DFT results

* C54 titanium disilicide in Fddd: r2SCAN electronic DOS in a window of about ±0.2 eV centered on the Fermi energy 0.343 states/eV per atom
* rhombohedral Al4 C2 Ge1 in R3m: r2SCAN+rVV10 electronic DOS in a window of about ±0.2 eV centered on the Fermi energy 0.223 states/eV per atom
* orthorhombic WP2 (tungsten diphosphide) in Cmc21, +1.2% uniaxial deformation along [100]: PW91 electronic DOS in a window of about ±0.2 eV centered on the Fermi energy 0.182 states/eV per atom
* α-TiO in C2/m, +2% biaxial strain in the (001) plane, other dimensions held: PBEsol (remark: doubtful) electronic DOS in a window of about ±0.2 eV centered on the Fermi energy 0.414 states/eV per atom
* hexagonal N3 Nb1 Ta2 in P-62m, strained +4.5% in shear between [1-100] and [11-20]: PBEsol electronic DOS in a window of about ±0.2 eV centered on the Fermi energy 0.131 states/eV per atom, energy relative to the unstrained structure 11.23 meV atom⁻¹, shear component of the stress tensor 7.150 GPa
* cubic Co4N (tetracobalt nitride) in P-43m: revTPSS electronic DOS in a window of about ±0.2 eV centered on the Fermi energy 1.121 states/eV per atom, spin polarization around the Fermi energy -38.52 %, largest on-site spin moment 1.175 μB; vs experimental value: Co4N (Pm-3m): ordered moment 1.75 μB (film, for Co, 17 K, polarised neutron reflectivity at 0.5 T)
* hexagonal Mo1 Se4 V1 in P-6m2, lattice fixed to that of MoVS4: LDA electronic DOS in a window of about ±0.2 eV centered on the Fermi energy 0.505 states/eV per atom, largest on-site spin moment 0.000 μB
* cubic Ca1 Mo1 O3 in Pm-3m, pressure: 20 GPa: r2SCAN electronic DOS in a window of about ±0.2 eV centered on the Fermi energy 0.311 states/eV per atom
* orthorhombic Ca1 Nb2 O6 Pb1 in Amm2: LDA electronic DOS in a window of about ±0.2 eV centered on the Fermi energy 0.321 states/eV per atom
* trigonal Cd1 Cu1 In1 O3 in P3m1, pressure: 20 GPa: WC electronic DOS in a window of about ±0.2 eV centered on the Fermi energy 0.288 states/eV per atom
* hexagonal CoSe (cobalt(II) selenide) in P63/mmc: PBEsol electronic DOS in a window of about ±0.2 eV centered on the Fermi energy 0.928 states/eV per atom, mean Fermi velocity ⟨vF⟩ 3.229 10⁵ m/s
* FeCoPd2 in I-4m2: PBE electronic DOS in a window of about ±0.2 eV centered on the Fermi energy 1.062 states/eV per atom, mean Fermi velocity ⟨vF⟩ 2.608 10⁵ m/s, spin polarization around the Fermi energy -72.24 %, largest on-site spin moment 3.000 μB, direction-averaged ωp 5.637 eV, basal-plane Drude plasma energy ħω_p 5.568 eV
* orthorhombic Ag1 Li1 S6 Ta2 in Cmmm: revTPSS electronic DOS in a window of about ±0.2 eV centered on the Fermi energy 0.207 states/eV per atom
* orthorhombic Ag1 Li1 P2 Y1 in Pmmm, -1% uniaxial deformation along [010]: vdW-DF-cx electronic DOS in a window of about ±0.2 eV centered on the Fermi energy 0.460 states/eV per atom, energy relative to the unstrained structure 0.590 meV atom⁻¹, σ (uniaxial, tension positive) -0.945 GPa
* BiVO4 in P-4m2, on the lattice of BiTaO4: PBE electronic DOS in a window of about ±0.2 eV centered on the Fermi energy 0.499 states/eV per atom, spin polarization around the Fermi energy 45.52 %, largest on-site spin moment 0.460 μB
* orthorhombic Fe4 Ni1 in Fmmm, -1% isotropic strain within the (001) plane: WC electronic DOS in a window of about ±0.2 eV centered on the Fermi energy 1.014 states/eV per atom, spin polarization around the Fermi energy 3.54 %, largest on-site spin moment 2.397 μB